BTaO$_{4}$ [No. 141] | r2SCAN (remark: without LO-TO splitting) | highest zone-center phonon: 1004 cm⁻¹
LiTiPtAl [No. 216] | MACE-MPA-0 (machine-learned potential) (remark: without LO-TO splitting) | highest zone-center phonon: 434 cm⁻¹
Hf2GeN [P63/mmc], +1.2% biaxial strain in the (0001) plane | r2SCAN (remark: without LO-TO splitting) | highest zone-center phonon: 508 cm⁻¹
MgZn$_{4}$S$_{5}$ [No. 119] | PBEsol (remark: without LO-TO splitting) | highest zone-center phonon: 405 cm⁻¹
NaLiSc$_{2}$Te$_{4}$ [No. 82] | HSE06 (remark: without LO-TO splitting) | highest zone-center phonon: 258 cm⁻¹
K2Li4AsSb [Pmm2] | PET-MAD-S 1.6 (machine-learned potential) (remark: without LO-TO splitting) | highest zone-center phonon: 430 cm⁻¹
BeHg$_{2}$Zn$_{2}$Se$_{5}$ [No. 119] | PET-OMAD-S+D3(BJ) (machine-learned potential) (remark: without LO-TO splitting) | highest zone-center phonon: 487 cm⁻¹
Pt6AgSb [Fm-3m], on the lattice of Pt6CuSb | SG4 (remark: without LO-TO splitting) | highest zone-center phonon: 219 cm⁻¹
Zn$_{2}$SSe [No. 160] | PBEsol (remark: without LO-TO splitting) | highest zone-center phonon: 301 cm⁻¹
RuCu$_{7}$ [No. 225] | PBEsol (remark: without LO-TO splitting) | highest zone-center phonon: 284 cm⁻¹
TlHF$_{2}$ [No. 166], +1% strain along [0001], no Poisson relaxation | r2SCAN (remark: without LO-TO splitting) | highest zone-center phonon: 1203 cm⁻¹
ScZn$_{2}$ [No. 191], ε$_{biax}$ = -1% in the (0001) plane | PET-OMat-S (machine-learned potential) (remark: without LO-TO splitting) | highest zone-center phonon: 222 cm⁻¹
HfVSn [No. 139] | HSE06 (remark: without LO-TO splitting) | highest zone-center phonon: 290 cm⁻¹
alpha-Ti [No. 194], ε$_{biax}$ = +2.4% in the (10$\bar{1}$0) plane | PBEsol (remark: without LO-TO splitting) | highest zone-center phonon: 154 cm⁻¹
Ca$_{2}$PF [No. 59], ε$_{biax}$ = +1% in the (001) plane | r2SCAN (remark: without LO-TO splitting) | highest zone-center phonon: 338 cm⁻¹
BaAg$_{2}$TiF$_{8}$ [No. 10] | PET-MAD-S 1.6 (machine-learned potential) (remark: without LO-TO splitting) | highest zone-center phonon: 587 cm⁻¹
Pd$_{5}$Pb$_{7}$ [No. 107], in the unit cell of Pd$_{5}$Sn$_{7}$ | SevenNet-l3i5 (machine-learned potential) (remark: without LO-TO splitting) | highest zone-center phonon: 194 cm⁻¹
BaOsO3 [Pm-3m], at 8 GPa | HSE06 (remark: without LO-TO splitting) | highest zone-center phonon: 643 cm⁻¹
Au$_{3}$SF$_{2}$ [No. 71], under uniaxial strain of +1.6% in the [100] direction | rVV10 (remark: without LO-TO splitting) | highest zone-center phonon: 299 cm⁻¹
AgTlSe2 [R-3m], -1.2% biaxial strain in the (11-20) plane | HSE06 (remark: doubtful: the cells may differ in a second way, such as a distortion that only some of them made, so their differences needn't come from the stated change; without LO-TO splitting) | highest zone-center phonon: 176 cm⁻¹
GaTe [No. 166], under uniaxial strain of -0.75% in the [11$\bar{2}$0] direction | r2SCAN+D3(BJ) (remark: without LO-TO splitting) | highest zone-center phonon: 291 cm⁻¹; vs observed: unstrained GaTe (monoclinic, C2/m): highest zone-centre phonon = 283.8 cm⁻¹ (angle-resolved polarized Raman)
pyrite-type SnO$_{2}$ [No. 205], under uniaxial strain of +0.5% in the [111] direction | PET-MAD-S 1.6 (machine-learned potential) (remark: without LO-TO splitting) | highest zone-center phonon: 660 cm⁻¹; vs observed: unstrained SnO2 (rutile, P42/mnm): highest zone-centre phonon = 782 cm⁻¹ (single crystal, B2g, Raman active)
ZrSn$_{2}$Se$_{6}$ [No. 148], in the unit cell of TiSn$_{2}$Se$_{6}$ | rVV10 (remark: without LO-TO splitting) | highest zone-center phonon: 225 cm⁻¹
ZnCd2Se3 [Cc] | r2SCAN (remark: without LO-TO splitting) | highest zone-center phonon: 207 cm⁻¹
chalcopyrite ZnSnP2 [I-42d], +1.6% uniaxial strain along [001] | PBEsol (remark: without LO-TO splitting) | highest zone-center phonon: 347 cm⁻¹
Au2ZnSnSe3S [Cm] | PBEsol (remark: without LO-TO splitting) | highest zone-center phonon: 301 cm⁻¹
Al$_{6}$TeO$_{12}$ [No. 148] | PBEsol (remark: without LO-TO splitting) | highest zone-center phonon: 782 cm⁻¹
C [No. 227], shear strain of +3% between the [110] and [001] directions | PBEsol (remark: without LO-TO splitting) | highest zone-center phonon: 1345 cm⁻¹; vs observed: unstrained C (diamond, Fd-3m): highest zone-centre phonon = 1332 cm⁻¹ (single crystal, T2g, Raman)
Nb$_{2}$MoRu$_{4}$Ag [No. 123] | MACE-MPA-0 (machine-learned potential) (remark: without LO-TO splitting) | highest zone-center phonon: 202 cm⁻¹
SrBe2As2 [I4/mmm] | BEEF-vdW (remark: without LO-TO splitting) | highest zone-center phonon: 513 cm⁻¹
Zr$_{2}$AgAl [No. 123] | PBEsol (remark: without LO-TO splitting) | highest zone-center phonon: 301 cm⁻¹
Ru$_{3}$As$_{2}$ [No. 164] | HSE06 (remark: without LO-TO splitting) | highest zone-center phonon: 308 cm⁻¹